First-principles data

We ran DD-RSH-CAM with spin-orbit coupling on GaInZnO4 [No. 160] and found that its theoretical bandgap energy is 4.39 eV. Experiment gives GaInZnO4 (R-3m) a band gap of 3.5 eV (single crystal).
When K2Si4O9 [No. 2] is calculated with HSE06, the theoretical bandgap energy is 6.27 eV.
We ran HSE06 on CuSm3SiS7 [No. 173] (remark: 4f levels left out) and found that its theoretical bandgap energy is 2.55 eV.
We ran r²SCAN on ZrCuSn2 [P4/nmm] and found that its theoretical bandgap energy is 0.00 eV.
We ran HSE06 on SnHgK2Te4 [No. 121] and found that its theoretical bandgap energy is 1.18 eV.
We ran HSE06 on MoTiN2 [No. 187] and found that its theoretical bandgap energy is 0.00 eV.
When GaMg2CuS4 [No. 31] is calculated with HSE06, the theoretical bandgap energy is 3.04 eV.
We ran HSE06 on SnMgAsP [No. 24] and found that its theoretical bandgap energy is 1.72 eV.
We ran HSE06 on Dy2Pt2O7 [Fd-3m] (remark: 4f levels left out) and found that its theoretical bandgap energy is 3.15 eV.
We ran r2SCAN+rVV10 on InS [No. 194] and found that its theoretical bandgap energy is 1.16 eV. When InS (orthorhombic, Pnnm) is measured, the band gap is 1.9 eV.
We ran PBEsol on ordered ScSe0.75S0.25 [No. 65] and found that its theoretical bandgap energy is 0.00 eV.
When AuAsS [No. 29] is calculated with HSE06, the theoretical bandgap energy is 0.92 eV.
We ran HSE06 on BeHg2Te3 [No. 36] and found that its theoretical bandgap energy is 1.19 eV.
When rhombohedral Al4C3 [R-3m] is calculated with GW (G₀W₀@r2SCAN), the theoretical bandgap energy is 2.41 eV. As measured, it has a band gap of 2.3 eV (single crystal, optical absorption).
When AgLaF4 [No. 174] is calculated with G0W0 with spin-orbit coupling, the theoretical bandgap energy is 6.09 eV.
When SnZr3O8 [No. 3] is calculated with HSE06, the theoretical bandgap energy is 5.23 eV.
When Cd2CuBO4 [No. 121] is calculated with HSE06, the theoretical bandgap energy is 0.89 eV.
When MoSb14O24 [No. 1] is calculated with r2SCANh, the theoretical bandgap energy is 3.95 eV.
When Zn2Ge3O8 [No. 212] is calculated with G0W0 with spin-orbit coupling, the theoretical bandgap energy is 5.25 eV.
When LiMgPdSn-type AlCoFeTi is calculated with DD-r2SCANH, the theoretical bandgap energy is 0.64 eV.
We ran HSE06 on alpha-quartz GeO2 [No. 152] and found that its theoretical bandgap energy is 5.47 eV. Experiment gives it a band gap of 6.6 eV (hexagonal, quartz type).
We ran G0W0 with spin-orbit coupling on ordered ZnSe0.75S0.25 [No. 160] and found that its theoretical bandgap energy is 2.73 eV.
We ran HSE06 on IrLiK3O4 [No. 15] and found that its theoretical bandgap energy is 2.56 eV.
We ran HSE06 on LuYO4 [No. 156] and found that its theoretical bandgap energy is 4.88 eV.